First-principles data

orthorhombic Sr6SiGeO2 (Pmma, no. 51), +2.4% biaxial strain in the (001) plane, other dimensions held / DFT (PBE) (remark: doubtful: the gap is so narrow that the bands may be inverted) / electron effective mass: 0.13 m₀
3C-SiC (F-43m, no. 216), +1.2% shear strain between [001] and [110] / r2SCAN meta-GGA (remark: doubtful) / electron effective mass: 0.29 m₀ [observed: unstrained SiC (zincblende, F-43m): electron mass = 0.31 m_e]
hexagonal AlB5N6 (P-62m, no. 189), -3% uniaxial strain along [1-100] / PBE+D3 (remark: doubtful) / electron effective mass: 0.70 m₀
trigonal YScInN3 (P3m1, no. 156) / DFT (PBE) / electron effective mass: 0.48 m₀
tetragonal Pb2TiSnO6 (P4/mmm, no. 123) / r2SCAN meta-GGA (remark: doubtful) / electron effective mass: 0.78 m₀
tetragonal Ga2AlPAs2 (I-4m2, no. 119), -2.4% biaxial strain in the (100) plane / r2SCAN+D3(BJ) / electron effective mass: 0.35 m₀
orthorhombic SnTiO3 (Amm2, no. 38) / DFT (PBEsol) / electron effective mass: 0.96 m₀
monoclinic Ag2BrI (C2/m, no. 12) / PBE+D3(BJ) / electron effective mass: 0.18 m₀
GeSiO4 (Cmmm) / PW91 / electron effective mass: 0.35 m₀
8H-ZnS, +1% biaxial strain in the (0001) plane / PBEsol+D3(BJ) / electron effective mass: 0.17 m₀ [observed: unstrained ZnS (F-43m): electron mass = 0.2 m_e (infrared cyclotron resonance in pulsed fields)]
SnPbBr4 (P2/m), +5.4% shear strain between [010] and [001] / rev-vdW-DF2 / electron effective mass: 0.39 m₀
orthorhombic Cd2AgBiO4 (Pmc2_1, no. 26) / DFT (PBE) / electron effective mass: 0.69 m₀
HfSnSSe3 (P3m1), +2% biaxial strain in the (0001) plane, other dimensions held / r2SCAN+D3(BJ) / electron effective mass: 0.45 m₀
rhombohedral In2Al3N5 (R-3m, no. 166), +1.2% biaxial strain in the (0001) plane / DFT-LDA / electron effective mass: 0.32 m₀
InGaAl2Sb4 (P-42m) / DFT (PBEsol) / electron effective mass: 0.12 m₀
trigonal TiSiC2 (P3m1, no. 156), +2% biaxial strain in the (0001) plane / DFT-LDA (remark: doubtful) / electron effective mass: 0.80 m₀